C14 Laves phase Fe₂Zr, pressure: 4.5 GPa by r²SCAN -> net magnetic moment μ 1.19 Bohr magnetons per atom; vs experimental value: Fe2Zr (Fd-3m) at ambient pressure: saturation moment per atom = 1.047 μB (4.2 K, saturation magnetization)
PtCo₂O₄ (Imma) by GGA-PBEsol (remark: not the ground state) -> net magnetic moment μ 0.80 Bohr magnetons per atom
CoMnB₈ (P2/m) by GGA-PBE -> net magnetic moment μ 0.11 Bohr magnetons per atom
FeSi (Fm3̄m) by LAK (remark: not the ground state) -> net magnetic moment μ 1.26 Bohr magnetons per atom; vs experimental value: FeSi (phase not stated): saturation moment per atom = 0.1 μB (5 K, disordered alloy, per Fe atom, magnetisation measurements)
C14 Laves phase Fe₂Ti (P6₃/mmc), under uniaxial strain of +3.6% in the [0001] direction, other dimensions fixed by r²SCAN (remark: doubtful) -> net magnetic moment μ 1.14 Bohr magnetons per atom
RuNdO₃ (Pm3̄m) by GGA-PBE -> net magnetic moment μ 0.88 Bohr magnetons per atom
MoW₂VS₈ (P3m1), pressure: 1 GPa by DFT-LDA -> net magnetic moment μ 0.00 Bohr magnetons per atom
La2MoN2O2 (P-6m2), at 1.5 GPa by WC -> net magnetic moment μ 0.14 Bohr magnetons per atom
ZrVSe2Te2, sheet by GGA-PBEsol -> net magnetic moment μ 0.23 Bohr magnetons per atom
La2RuAlO6 (P4/mmm), at 3 GPa by RPBE+U -> net magnetic moment μ 0.07 Bohr magnetons per atom
cubic ZrMnF₆ by HSE -> net magnetic moment μ 0.62 Bohr magnetons per atom
CrLu₂CaO₆ (R3̄) by GGA-PBEsol -> net magnetic moment μ 0.20 Bohr magnetons per atom
AlCo (Pnma) by DFT-LDA -> net magnetic moment μ 0.14 Bohr magnetons per atom
CrAgS₂ (R3m) by PBE0 -> net magnetic moment μ 0.75 Bohr magnetons per atom
VO2 (P21/c) by HSE06+D3(BJ)-ATM -> net magnetic moment μ 0.33 Bohr magnetons per atom
HfTiCrN₃ (I4mm) by GGA-PBE -> net magnetic moment μ 0.34 Bohr magnetons per atom
TiYO₃ (P6₃/mmc) by GGA-PBE -> net magnetic moment μ 0.04 Bohr magnetons per atom; vs experimental value: TiYO3 (Pnma): saturation moment per atom = 0.166 μB (single crystal)
VTaSe₅ (Pm) by GGA-PBEsol -> net magnetic moment μ 0.10 Bohr magnetons per atom
γ′-PdFe₃N, under biaxial strain of +3% in the (001) plane by GGA-PBEsol -> net magnetic moment μ 1.62 Bohr magnetons per atom
Fe5Co2Pt2Pd (P4/mmm) by GGA-PBEsol -> net magnetic moment μ 1.82 Bohr magnetons per atom
Eu3FeO (Pm-3m) by GGA-PBE -> net magnetic moment μ 4.71 Bohr magnetons per atom
ZnCuMg₂O₄ (P4mm) by GGA-PBE -> net magnetic moment μ 0.10 Bohr magnetons per atom
Sn₂Co₃Mn₃ (P4mm) by SCAN (remark: not the ground state) -> net magnetic moment μ 1.63 Bohr magnetons per atom
SbFeO₃ (R3m), under uniaxial strain of +4.5% in the [11̄00] direction, other dimensions fixed by LAK -> net magnetic moment μ 1.00 Bohr magnetons per atom
NiPd₃Co₂Fe₂ (P2/m), +1.6% equibiaxial strain in (001), other strain components zero by GGA-PBE -> net magnetic moment μ 1.43 Bohr magnetons per atom
Fe2PtNi (P2/m) by SCAN -> net magnetic moment μ 1.73 Bohr magnetons per atom
V2S3Se (P-6m2), +3% biaxial strain in the (0001) plane, other dimensions held by DFT-LDA -> net magnetic moment μ 0.20 Bohr magnetons per atom
MnFeCoPd (P4mm) by GGA-PBEsol -> net magnetic moment μ 0.00 Bohr magnetons per atom
Fe₃Mo₃B (Fd3̄m) by GGA-PBE -> net magnetic moment μ 0.01 Bohr magnetons per atom
VNbTi₂O₈ (Cmm2), ε_[010] = +2.4%, uniaxial by GGA-PBE -> net magnetic moment μ 0.17 Bohr magnetons per atom
H₄FeO₂Cl₂ (C2/m), under biaxial strain of +0.5% in the (010) plane by HSE -> net magnetic moment μ 0.44 Bohr magnetons per atom; vs experimental value: unstrained H4FeO2Cl2 (C2/m): saturation moment per atom = 0.4722 μB (in a saturating field, 4 K, static-field magnetization)
Mn3Ge (Pm-3n), +2% uniaxial strain along [001] by GGA-PBEsol -> net magnetic moment μ 0.59 Bohr magnetons per atom; vs experimental value: unstrained Mn3Ge (D0_22, I4/mmm): saturation moment per atom = 0.23 μB (298 K, composition Mn3.4Ge)